First-principles data

compound	symmetry	system	theory	remark	result	expt.
S3SeW2	P3m1, No. 156	-0.5% biaxial strain in the (0001) plane	PBE+D3(BJ)	-	perpendicular strain ε⊥ along the (0001) normal 0.171 %	-
HgS	P3_121, No. 152	-	SevenNet-0 (machine-learned potential)	-	atomic volume 23 Å³/atom	volume 23.55 Å³/atom (diffraction)
In4PSb3	P-43m, No. 215	-	DFT (LDA)	-	Vickers hardness HV from an empirical formula 3.640 GPa; longitudinal sound speed in the polycrystalline material 3.835 km/s; vt (polycrystal) 2.063 km/s; Debye characteristic temperature from elastic data 217.5 K	-
Ba2NbO6Sn	P4/mmm, No. 123	-1.5% biaxial strain in the (001) plane	DFT-PBE	doubtful	average DOS within approximately ±0.2 eV of the Fermi level 0.174 states/eV per atom; strain energy per atom 6.720 meV atom⁻¹	-
HfK2MgO4	C2/m, No. 12	+1% uniaxial strain along [001]	DFT-PBE	-	strain energy per atom 0.609 meV atom⁻¹; applied uniaxial stress (σ > 0 for tension) 1.371 GPa	-
wurtzite ClCu	P6_3mc, No. 186	-	PBE+D3(BJ)	doubtful: the result may have an error that comes from the set-up or the analysis	arithmetic mean of the Voigt and Reuss shear moduli 8.57 GPa; Young's modulus (Voigt–Reuss–Hill average) 24.20 GPa; C11 49.99 GPa; C12 35.64 GPa; C13 43.27 GPa; C33 85.33 GPa	ClCu (F-43m): shear modulus 8.9 GPa, Young's modulus 24.8 GPa
bcc In	-	-	PET-OMat-S (machine-learned potential)	-	C11 43.31 GPa; C12 35.22 GPa; C44 -0.10 GPa	-
C2MoSi	P3m1, No. 156	-	DFT-r2SCAN	-	atomic volume 11 Å³/atom	-